Crystal & Space group & Case & Functional & Remark & Result & experiment \\
\hline
EuH2 (europium hydride) & Pnma & +1.5% biaxial strain in the (001) plane, other dimensions held & DFT-PBEsol & - & average nearest-neighbor distance 2.359 angstrom; shortest H–neighbor distance in the first coordination shell 2.301 angstrom; longest H–neighbour distance in the first coordination sphere 2.927 angstrom & - \\
CHf3N3Ti & P4mm & +2% biaxial strain in the (110) plane, other dimensions held & DFT-PBE & - & electronic DOS in a window of about ±0.2 eV centered on the Fermi energy 0.334 states/eV per atom; strain energy per atom 16.88 meV per atom; mean biaxial stress (tension positive) 11.16 GPa & - \\
Ge4SiSn2Zr & Pm & - & PET-OMat-S (machine-learned potential) & - & average volume per atom 28.1 Å³/atom & - \\
O12Pb4RuTa2Ti & I4/mmm & - & MACE-MPA-0 (machine-learned potential) & - & arithmetic mean of the Voigt and Reuss shear moduli 61.05 GPa; modulus of elasticity (Hill average) 163.5 GPa; single-crystal elastic constant C11 258.1 GPa; single-crystal elastic constant C12 147.6 GPa; single-crystal elastic constant C13 117.8 GPa; single-crystal elastic constant C33 242.9 GPa & - \\
Sm-Au-Ga compound SmAuGa3 & I-4m2 & - & MACE-MPA-0 (machine-learned potential) & - & ΔHf -0.58 eV atom⁻¹ & - \\
CdZnSnO4 (cadmium zinc tin oxide) & Imma & -4.5% uniaxial strain along [100] & DFT (LDA) & - & strain energy per atom 10.32 meV per atom; applied uniaxial stress (σ > 0 for tension) -5.944 GPa & - \\
Pd-In compound Pd4In & P-6m2 & - & PET-OMat-S (machine-learned potential) & - & lowest zone-centre optic mode frequency (negative when imaginary) 27.42 1/cm & - \\
Ru-Co compound RuCo & Cmmm & - & SevenNet-l3i5 (machine-learned potential) & doubtful: it relaxed to a cell whose proportions differ from the given one's by over 8% & K0 249 GPa & - \\
HfSi (hafnium silicide) & F-43m & - & PET-OMat-S (machine-learned potential) & - & E − E(Pnma) 1315 meV per atom & - \\
CuZn3O4 (copper zinc oxide) & P3m1 & - & DFT-PBEsol & - & ΔHf -1.21 eV atom⁻¹ & - \\
Co-Pd compound Co3Pd & Imm2 & spins alternating (100) planes & DFT-PBEsol & - & electronic DOS in a window of about ±0.4 eV centered on the Fermi energy 1.946 states/eV per atom; maximum spin magnetic moment on a single atom 1.623 μ_B; E − E(FM start) 259.1 meV per Co atom & - \\
AlGaInS6Sc & R3 & - & DFT-PBEsol & - & average volume per atom 19.3 Å³/atom & - \\
ScInAlN3 & Cm & - & DFT-PBEsol & - & shortest N–neighbor distance in the first coordination shell 1.884 angstrom; longest N–neighbour distance in the first coordination sphere 2.176 angstrom & - \\
ordered WS1.5Se0.5 & - & freestanding sheet & DFT-r2SCAN & doubtful & ionization potential 5.55 eV & - \\
cubic Rb2SiF6 & Fm-3m & +1% uniaxial strain along [001], other dimensions held & DFT-PBE & - & strain energy per atom 0.117 meV per atom; applied uniaxial stress (σ > 0 for tension) 0.267 GPa & - \\
B1 CSi & - & - & DFT-r2SCAN & - & average volume per atom 8.2 Å³/atom & CSi (24-layer polytype, R3m): volume 10.37 Å³/atom (diffraction) \\
SnGe2O6 & C222 & at 4 GPa & DFT-HSE06 & - & calculated smallest direct gap 4.661 eV & - \\
Pb2SSe & P4/mmm & +1% uniaxial strain along [001] & TPSS & - & lowest zone-centre optic mode frequency (negative when imaginary) -29.71 1/cm & - \\
MoTe2 (molybdenum telluride) & - & freestanding sheet & DFT-PBE & - & ionization potential 4.88 eV & - \\
vuorelainenite (MnO4V2) & - & - & SCAN & - & maximum spin magnetic moment on a single atom 4.363 μ_B & ordered moment 4.2 μB (for Mn, roughly, at 5 K, by neutron diffraction, on a powder) \\
wurtzite CSn & - & -0.75% biaxial strain in the (0001) plane & DFT-PBE & - & directionally averaged hole effective mass (harmonic mean) 0.220 mₑ; strain energy per atom 1.996 meV per atom; mean biaxial stress (tension positive) -2.463 GPa & - \\
AlGa2P2As & Imm2 & - & DFT-PBE & - & calculated smallest direct gap 1.435 eV & - \\
Si3Ge2Sn & P3m1 & -1.2% biaxial strain in the (10-10) plane & DFT-PBEsol & - & average volume per atom 22.7 Å³/atom & - \\
PbZrO3 & Pm-3m & on the lattice of PbTiO3 & DFT-PBEsol & - & directionally averaged hole effective mass (harmonic mean) 0.371 mₑ & - \\